DFT results

| formula | symmetry | case | functional | remark | result | observed |
|---|---|---|---|---|---|---|
| monoclinic Mn2Ir | C2/m | under 3 GPa | DFT (LDA) | - | computed band-gap energy 0.00 eV | - |
| MnFePt2Ni4 | Pmm2 | -0.8% biaxial strain in the (001) plane | DFT-PBEsol | - | net magnetization 1.20 μB per atom | - |
| wollastonite-type calcium metagermanate | - | (001) plane strained biaxially by +0.8% | DFT-PBEsol | - | V/N 14.6 Å^3/atom | unstrained CaGeO3 (P-1): volume = 14.31 Å³/atom (diffraction) |
| tetragonal LaScAl2O6 | P4/mmm | +2.25% [100]/[001] shear strain | DFT-PBEsol | doubtful: the result may have an error that comes from the set-up or the analysis | me* 0.72 mₑ | - |
| CH3GeNO | Pnma | - | r2SCAN+D3(BJ) | - | me* 1.26 mₑ | - |
| cubic double perovskite strontium aluminum tantalate | - | - | DFT-PBEsol | - | me* 0.76 mₑ | - |
| chalcopyrite CuBSe2 | - | under 6 GPa | DD-RSH-CAM | - | computed minimum vertical band gap 2.440 eV | - |
| hexagonal RbTiBr3 | P63/mmc | - | r2SCAN+SOC | - | D(E) averaged from about 0.2 eV below to about 0.2 eV above EF 0.555 states/eV per atom; maximum local spin moment 1.108 μB; magnitude of the largest atomic orbital magnetic moment 0.012 μB | - |
| hexagonal WGe2 (tungsten digermanide) | P6222 | - | hybrid DFT (HSE06) | - | D(E) averaged from about 0.2 eV below to about 0.2 eV above EF 0.110 states/eV per atom | - |
| tetragonal Cs2GeCl5Br | I4mm | uniaxial [001] strain of +1.5% | hybrid DFT (HSE06) | - | computed band-gap energy 3.31 eV | - |
| tetragonal Fe3Pt2Co3 | P-4m2 | - | EAM (force field) | - | shear modulus (VRH average) 39.59 GPa; aggregate Young's modulus Y (VRH) 110.5 GPa; C11 215.6 GPa; C12 158.3 GPa; C13 172.7 GPa; C33 175.6 GPa | - |
| Ru2CoPt4Ag | P4/mmm | - | DFT-PBEsol | - | B0 256 GPa | - |
| langasite-type Sr3Fe3Si2NbO14 | - | parallel (FM) spin order | PBEsol+SOC | - | magnitude of the largest atomic orbital magnetic moment 0.016 μB | - |
| tetragonal Cd4Sb2S | I4/mmm | - | AM05 | - | D(E) averaged from about 0.2 eV below to about 0.2 eV above EF 0.409 states/eV per atom | - |
| orthorhombic Ag2SiO3 (silver metasilicate) | P212121 | uniaxial [010] strain of -1.6% | MACE-MPA-0+D3(BJ) (machine-learned potential) | - | V/N 13.6 Å^3/atom | unstrained Ag2SiO3 (P212121): volume = 13.35 Å³/atom (diffraction) |
| triclinic C10H5ClS3 | P-1 | - | rVV10 | - | me* 2.72 mₑ | - |
| rhombohedral WTiCSi | R3m | - | DFT (r2SCAN) | - | D(E) averaged from about 0.2 eV below to about 0.2 eV above EF 0.706 states/eV per atom; Fermi velocity averaged over the Fermi surface 3.850 10⁵ m/s | - |
| hexagonal UPtSn | P-62m | uniaxial [1-100] strain of +1.5% | DFT (r2SCAN) | - | D(E) averaged from about 0.2 eV below to about 0.2 eV above EF 0.741 states/eV per atom; spin polarisation near the Fermi level 68.85 %; maximum local spin moment 2.592 μB; uniaxial stress (tension positive) 1.683 GPa | - |
| monoclinic Si7C | Pm | under 10 GPa | v2-sregTM | - | D(E) averaged from about 0.2 eV below to about 0.2 eV above EF 0.088 states/eV per atom | - |
| rhombohedral BaPbCl | R-3m | - | r2SCAN+D3(BJ) | - | computed band-gap energy 0.00 eV | - |
| monoclinic CH6N4O4 | P21/c | under 2 GPa | PBEsol+D3 | doubtful | directionally averaged hole effective mass (harmonic mean) 1.825 mₑ | - |
| orthorhombic Pb2SnS3 | Pmmn | - | SOGGA | - | shear modulus (VRH average) 30.24 GPa; aggregate Young's modulus Y (VRH) 77.06 GPa; ΔE relative to Immm 1.31 meV per atom; Poisson's ratio from the Hill-averaged bulk and shear moduli 0.274; polycrystalline P-wave velocity 3.704 km s⁻¹; shear sound speed (polycrystalline) 2.066 km s⁻¹ | - |
| AlB2-type zirconium boride | - | uniaxial [1-100] strain of -3% | WC | - | D(E) averaged from about 0.2 eV below to about 0.2 eV above EF 0.098 states/eV per atom | - |
| La4Ge2SSe | Cmmm | - | DFT-PBEsol | - | V/N 27.6 Å^3/atom | - |